With HSE06 with spin-orbit coupling, we obtain for Li3Ag14GaBr18 in P31m a theoretical band gap of 1.99 eV.

With hybrid DFT (HSE06), we obtain for La12IrNb3O28 in Pm a theoretical band gap of 1.36 eV.

Calculations on π-SnSe in P213 with hybrid DFT (HSE06) yield a theoretical band gap of 1.61 eV. When SnSe (cubic pi-SnS type, 64 atoms per cell, P213) is measured, the band gap is 1.28 eV (nanostructure, UV-vis-NIR absorption).

With DFT (r2SCAN), we obtain for CoNi4Al3 in Cmmm a theoretical band gap of 0.00 eV.

With r2SCANh, we obtain for Mg23SnW7MoO48 in P1 a theoretical band gap of 0.83 eV.

With hybrid DFT (HSE06), we obtain for Ba5TaMo4O9F21 in P1 a theoretical band gap of 5.00 eV.

Calculations on AlPS4 in P-42c with hybrid DFT (HSE06) yield a theoretical band gap of 3.73 eV.

With hybrid DFT (HSE06), we obtain for Sr3TaF11 in P21/c a theoretical band gap of 7.07 eV.

Calculations on Y5CSe4 in I4/m with DFT (r2SCAN) yield a theoretical band gap of 0.00 eV.

Calculations on Co5Ga3 in Cmmm with DFT (r2SCAN) yield a theoretical band gap of 0.00 eV.

Calculations on K2SnMo2O8 in R3m with hybrid DFT (HSE06) yield a theoretical band gap of 3.69 eV.

Calculations on PbSn3O8 in P-421m with hybrid DFT (HSE06) yield a theoretical band gap of 1.87 eV.

Calculations on Cu2Ga2GeSiS8 in C2 with hybrid DFT (HSE06) yield a theoretical band gap of 2.25 eV.

Calculations on BiHfS3Cl in Pnma with hybrid DFT (HSE06) yield a theoretical band gap of 2.31 eV.

Calculations on Cs20As4PoS15F8 in Cm with HSEsol yield a theoretical band gap of 2.43 eV.

With r2SCAN+rVV10, we obtain for Ta2Co2GaSb in I-42d a theoretical band gap of 1.19 eV.